{"compound": "Pb2SSn4Te5", "space_group": "P3m1, trigonal", "method": "HSE06 hybrid DFT", "theoretical smallest direct gap [eV]": 0.445}
{"compound": "chalcopyrite AgAlSe2", "space_group": "I-42d, tetragonal", "measured": "band gap = 2.55 eV", "method": "mTASK", "theoretical smallest direct gap [eV]": 3.040}
{"compound": "NaBiTi2O6", "space_group": "R3", "system": "+2.4% biaxial strain in the (0001) plane", "measured": "unstrained Na0.5Bi0.5TiO3 (alloy, R3c): optical gap = 3.03 eV (ceramic, direct-gap Tauc plot, UV-visible Tauc plot)", "method": "DFT-LDA", "theoretical smallest direct gap [eV]": 2.611}
{"compound": "Ga5InP6", "space_group": "Pmm2, orthorhombic", "system": "applied [100]–[010] shear of +2.25%", "method": "r2SCAN meta-GGA", "theoretical smallest direct gap [eV]": 1.752}
{"compound": "α-Bi2O3", "space_group": "P21/c", "measured": "Bi2O3 (β, tetragonal, P-421c): band gap = 2.58 eV", "method": "HSE06 hybrid DFT", "theoretical smallest direct gap [eV]": 3.548}
{"compound": "Pb2SSe3Sn2", "space_group": "P3m1, trigonal", "system": "at 1.5 gigapascals", "method": "HSE06 hybrid DFT", "theoretical smallest direct gap [eV]": 1.133}
{"compound": "AsGaHRb", "space_group": "P6_3mc, hexagonal", "system": "using the RbAlAsH cell parameters", "method": "HSE06 hybrid DFT", "theoretical smallest direct gap [eV]": 1.839, "arithmetic mean of the Voigt and Reuss shear moduli [GPa]": 23.74, "Young's modulus (Voigt–Reuss–Hill average) [GPa]": 57.90, "c11 [GPa]": 79.52, "c12 [GPa]": 26.45, "c13 [GPa]": 15.03}
{"compound": "orthorhombic Ba2In2O5", "measured": "optical gap = 2.94 eV (at an unstated temperature, by diffuse reflectance spectroscopy, on a polycrystal)", "method": "TASK", "theoretical smallest direct gap [eV]": 2.258}
{"compound": "Cu2GeS2Te", "space_group": "Imm2, orthorhombic", "method": "HSE06 hybrid DFT", "theoretical smallest direct gap [eV]": 1.327}
{"compound": "AgAlCuInSe4", "space_group": "I-4, tetragonal", "method": "HSE06 hybrid DFT", "theoretical smallest direct gap [eV]": 1.127, "hole conductivity effective mass (directional harmonic mean) [m_0]": 0.338}
{"compound": "IrSbTe", "space_group": "P213", "method": "HSE06 hybrid DFT", "theoretical smallest direct gap [eV]": 1.687, "hole conductivity effective mass (directional harmonic mean) [m_0]": 0.257}
{"compound": "C4H6N6O3", "space_group": "C2/c, monoclinic", "system": "at 2 gigapascals", "method": "HSE06+D3", "theoretical smallest direct gap [eV]": 3.514}
{"compound": "FeGaO4", "space_group": "I4_1md, tetragonal", "system": "(001) plane strained biaxially by -0.8%", "method": "HSE06 hybrid DFT", "theoretical smallest direct gap [eV]": 1.264, "highest spin magnetic moment among all atomic sites [μB]": 2.619}
{"compound": "C6H6In2F2O4", "space_group": "P-1, triclinic", "system": "at 1 gigapascals", "method": "DFT-LDA", "theoretical smallest direct gap [eV]": 3.175}
{"compound": "Hf3O8Zr", "space_group": "P-4m2, tetragonal", "method": "TPSS", "theoretical smallest direct gap [eV]": 4.550}
{"compound": "rhombohedral S", "system": "at 1 gigapascals", "method": "r2SCAN+D3(BJ)", "theoretical smallest direct gap [eV]": 2.189}
{"compound": "MgNa2SnS4", "space_group": "I-4", "method": "DSH", "theoretical smallest direct gap [eV]": 4.482}
{"compound": "BiS3Sb3Te3", "space_group": "Pm, monoclinic", "method": "evGW0@r2SCAN", "theoretical smallest direct gap [eV]": 0.539}
{"compound": "C15H26O3S", "space_group": "P1, triclinic", "method": "sX-LDA", "theoretical smallest direct gap [eV]": 5.504}
{"compound": "GaInSSe", "space_group": "R3m, rhombohedral", "system": "(0001) plane strained biaxially by -0.8%", "method": "evGW@r2SCAN", "theoretical smallest direct gap [eV]": 2.087}
{"compound": "W2Mo2S5Te3", "space_group": "P3m1", "system": "-2.4% uniaxial strain along [11-20], other dimensions held", "method": "rev-vdW-DF2", "theoretical smallest direct gap [eV]": 0.823}
{"compound": "AsC2Cl4N3", "space_group": "Cmcm, orthorhombic", "method": "DFT-LDA", "theoretical smallest direct gap [eV]": 2.561}
{"compound": "MgSe2Te3Zn4", "space_group": "R3m, rhombohedral", "method": "HSE06 hybrid DFT", "theoretical smallest direct gap [eV]": 1.612}
{"compound": "chalcopyrite As2GeZn", "system": "uniaxially strained by +1.6% along [100]", "measured": "unstrained As2GeZn (chalcopyrite, I-42d): band gap = 1.15 eV (300 K)", "method": "HSE06 hybrid DFT", "theoretical smallest direct gap [eV]": 0.950, "strain energy E_s [meV/atom]": 1.390, "stress along the uniaxial loading direction (positive for tension) [GPa]": 1.301}